Computed values

tetragonal strontium disilicide | DFT-r2SCAN | rise of the highest Raman-active line for 1% of linear compression: 20.7 cm⁻¹
As2Se3 (Pnma), (100) surface | r2SCAN+rVV10 | surface energy: 0.20 J/m²
NbLaNaKO5 (P4/nmm), (001) surface plane | DFT-r2SCAN (remark: may be polar) | surface energy: 1.40 J/m²
Pr4As3Se (Cmmm) | DFT-r2SCAN | formation energy: -1.91 eV per atom
calcite-type InBO3 (R-3c) | r2SCAN with the gap of HSE06, with independent particles | film's extinction coefficient k at 365 nm: 0.00 | film's refractive index n at 365 nm: 1.85
SnPd3Sc (Cmcm) | DFT-r2SCAN | volume: 16.9 Å³ per atom
VZrSi (P4/nmm) | DFT-r2SCAN | volume: 16.3 Å³ per atom [measured: volume 16.41 Å³/atom (diffraction)]
CsNO2 (P3121) | rev-vdW-DF2 | formation energy: -1.05 eV per atom [measured: CsNO2 (Pm-3m): formation enthalpy -85 kcal/mol (298 K)]
Nb3N2 (R-3c) | DFT-r2SCAN | density: 8.19 g/cm³ | energy above competing phases: 33 meV/atom | cohesive energy: 6.89 eV/atom | states at Fermi level: 0.51 per eV per atom
Ag3FeV2O8 (C2/c) | DFT-r2SCAN | bulk modulus: 94 GPa
AlWSi (Fdd2) | DFT-r2SCAN | volume: 14.2 Å³ per atom
ZnSc3N (Pm-3m) | DFT-r2SCAN | bulk modulus: 114 GPa